Simulation summary

## NaPrTe2 (space group #227)
HSE06 results
electronic dielectric constant: 6.64
real part of the refractive index: 2.58
linear birefringence: 0.000
below-gap reflectance: 0.194
electronic polarisability: 20.8 Å³ per formula unit

## eldfellite (sodium ferric sulfate)
r2SCAN+U and HSE06 results
electronic dielectric constant: 2.84
ε0 − ε∞: 6.00
real part of the refractive index: 1.69
linear birefringence: 0.118
below-gap reflectance: 0.065
electronic polarisability: 13.4 Å³ per formula unit

## Cd2P2O7 (cadmium diphosphate) (space group #2)
HSE06 results
electronic dielectric constant: 2.96
real part of the refractive index: 1.72
linear birefringence: 0.024
below-gap reflectance: 0.070
electronic polarisability: 12.6 Å³ per formula unit

## RbGaCr2O8 (space group C2/m)
HSE06 results
electronic dielectric constant: 3.10
real part of the refractive index: 1.76
linear birefringence: 0.123
below-gap reflectance: 0.076
electronic polarisability: 18.4 Å³ per formula unit

## LuOI (lutetium oxide iodide) (space group #129)
HSE06 results
electronic dielectric constant: 4.47
real part of the refractive index: 2.11
linear birefringence: 0.183
below-gap reflectance: 0.128
electronic polarisability: 8.66 Å³ per formula unit

## MgInGaF6 (space group #149)
HSE06 results
electronic dielectric constant: 2.34
real part of the refractive index: 1.53
linear birefringence: 0.010
below-gap reflectance: 0.044
electronic polarisability: 10.4 Å³ per formula unit

## wurtz-kesterite Li2ZnSnSe4
r2SCAN results
electronic dielectric constant: 5.39
ε0 − ε∞: 2.64
real part of the refractive index: 2.32
linear birefringence: 0.060
below-gap reflectance: 0.158
electronic polarisability: 28.2 Å³ per formula unit

## Pb2SnO4 (space group P42/mbc)
HSE06 results
electronic dielectric constant: 4.61
real part of the refractive index: 2.15
linear birefringence: 0.018
below-gap reflectance: 0.133
electronic polarisability: 16.1 Å³ per formula unit
measured: refractive index = 2.29 (lead-tin yellow type I, at 589 nm)

## CuC2O2N2H10Cl2 (space group #2)
HSE06 results
electronic dielectric constant: 2.86
real part of the refractive index: 1.69
linear birefringence: 0.114
below-gap reflectance: 0.066
electronic polarisability: 15.9 Å³ per formula unit

## Cu2ZnSiSe2S2 (space group #5)
r2SCAN results
electronic dielectric constant: 7.48
ε0 − ε∞: 2.37
real part of the refractive index: 2.73
linear birefringence: 0.093
below-gap reflectance: 0.216
electronic polarisability: 25.4 Å³ per formula unit

## Ba3Co2RuO9 (space group Cm)
r2SCAN+U and HSE06 results
electronic dielectric constant: 5.53
ε0 − ε∞: 13.2
real part of the refractive index: 2.35
linear birefringence: 0.339
below-gap reflectance: 0.163
electronic polarisability: 28.5 Å³ per formula unit

## CuGeF5 (space group #71)
HSE06 results
electronic dielectric constant: 2.44
real part of the refractive index: 1.56
linear birefringence: 0.066
below-gap reflectance: 0.048
electronic polarisability: 7.08 Å³ per formula unit

## CsSmSiS4 (space group #19)
HSE06 results
electronic dielectric constant: 4.22
real part of the refractive index: 2.05
linear birefringence: 0.194
below-gap reflectance: 0.119
electronic polarisability: 23.3 Å³ per formula unit

## Cs2MnTe2 (space group #72)
HSE06 results
electronic dielectric constant: 4.20
real part of the refractive index: 2.05
linear birefringence: 0.185
below-gap reflectance: 0.118
electronic polarisability: 26.3 Å³ per formula unit

## C2H8B2F6LiNO (space group #63)
r2SCAN and r2SCAN+rVV10 results
electronic dielectric constant: 1.96
ε0 − ε∞: 1.30
real part of the refractive index: 1.40
linear birefringence: 0.008
below-gap reflectance: 0.028
electronic polarisability: 11.0 Å³ per formula unit

## Cs2SO4 (caesium sulphate) (space group #62)
r2SCAN results
electronic dielectric constant: 2.47
ε0 − ε∞: 4.20
real part of the refractive index: 1.57
linear birefringence: 0.006
below-gap reflectance: 0.049
electronic polarisability: 11.1 Å³ per formula unit
measured: refractive index = 1.5644 (orthorhombic)

## Ca2AgSbS4 (space group #42)
r2SCAN results
remark: has imaginary modes
electronic dielectric constant: 8.03
real part of the refractive index: 2.83
linear birefringence: 0.260
below-gap reflectance: 0.229
electronic polarisability: 30.6 Å³ per formula unit
maximum polar-mode LO frequency ωLO: 324 cm⁻¹

## AgCoF3 (space group #167)
r2SCAN+U and HSE06 results
electronic dielectric constant: 2.73
ε0 − ε∞: 7.42
real part of the refractive index: 1.65
linear birefringence: 0.010
below-gap reflectance: 0.060
electronic polarisability: 5.48 Å³ per formula unit

## hexagonal terbium indate (space group #185)
r2SCAN results
electronic dielectric constant: 4.10
ε0 − ε∞: 8.49
real part of the refractive index: 2.03
linear birefringence: 0.028
below-gap reflectance: 0.115
electronic polarisability: 8.57 Å³ per formula unit

## type-I clathrate elemental silicon
HSE06 results
electronic dielectric constant: 9.04
real part of the refractive index: 3.01
linear birefringence: 0.000
below-gap reflectance: 0.251
electronic polarisability: 4.00 Å³ per formula unit
measured: Si (diamond, Fd-3m): electronic permittivity = 11.7 (300 K); Si (phase not stated): refractive index = 3.418 (single crystal, at 299792 nm, at 1 THz, float-zone, high resistivity)

## pyrochlore Y2Pt2O7
HSE06 results
electronic dielectric constant: 5.70
real part of the refractive index: 2.39
linear birefringence: 0.000
below-gap reflectance: 0.168
electronic polarisability: 19.2 Å³ per formula unit

## La2ScTiS6 (space group #14)
r2SCAN and HSE06 results
electronic dielectric constant: 7.15
ε0 − ε∞: 14.6
real part of the refractive index: 2.67
linear birefringence: 0.076
below-gap reflectance: 0.208
electronic polarisability: 35.6 Å³ per formula unit

## SrAu2GeSe4 (space group #23)
r2SCAN and r2SCAN+rVV10 results
electronic dielectric constant: 7.50
ε0 − ε∞: 9.29
real part of the refractive index: 2.74
linear birefringence: 0.442
below-gap reflectance: 0.216
electronic polarisability: 34.5 Å³ per formula unit

## V6O7F5 (space group #1)
HSE06 results
electronic dielectric constant: 4.91
real part of the refractive index: 2.22
linear birefringence: 0.340
below-gap reflectance: 0.143
electronic polarisability: 26.1 Å³ per formula unit

## Na2WO4 (space group Fd-3m)
HSE06 results
electronic dielectric constant: 2.68
real part of the refractive index: 1.64
linear birefringence: 0.000
below-gap reflectance: 0.058
electronic polarisability: 8.03 Å³ per formula unit
measured: refractive index = 1.679 (powder, at 589 nm, grain immersion)

## Ba3SrN2F2 (space group Cm)
HSE06 results
electronic dielectric constant: 4.41
real part of the refractive index: 2.10
linear birefringence: 0.219
below-gap reflectance: 0.126
electronic polarisability: 22.2 Å³ per formula unit

## V3O5F (space group #31)
HSE06 results
electronic dielectric constant: 6.71
real part of the refractive index: 2.59
linear birefringence: 0.159
below-gap reflectance: 0.196
electronic polarisability: 14.4 Å³ per formula unit

## SrYCuTe2Se (space group Cmcm)
HSE06 results
electronic dielectric constant: 7.57
real part of the refractive index: 2.75
linear birefringence: 0.088
below-gap reflectance: 0.218
electronic polarisability: 26.8 Å³ per formula unit

## Ba2ZnHfS5 (space group #36)
HSE06 results
electronic dielectric constant: 5.43
real part of the refractive index: 2.33
linear birefringence: 0.194
below-gap reflectance: 0.160
electronic polarisability: 31.5 Å³ per formula unit

## GaAlO3 (space group R32)
r2SCAN results
electronic dielectric constant: 3.50
ε0 − ε∞: 8.63
real part of the refractive index: 1.87
linear birefringence: 0.023
below-gap reflectance: 0.092
electronic polarisability: 4.92 Å³ per formula unit

## BaSrCaWO6 (space group P-1)
r2SCAN results
electronic dielectric constant: 4.08
ε0 − ε∞: 20.2
real part of the refractive index: 2.02
linear birefringence: 0.010
below-gap reflectance: 0.114
electronic polarisability: 17.4 Å³ per formula unit

## BaSr3Bi2O (space group #107)
r2SCAN and r2SCAN+rVV10 results
electronic dielectric constant: 8.24
ε0 − ε∞: 9.43
real part of the refractive index: 2.87
linear birefringence: 0.131
below-gap reflectance: 0.234
electronic polarisability: 38.5 Å³ per formula unit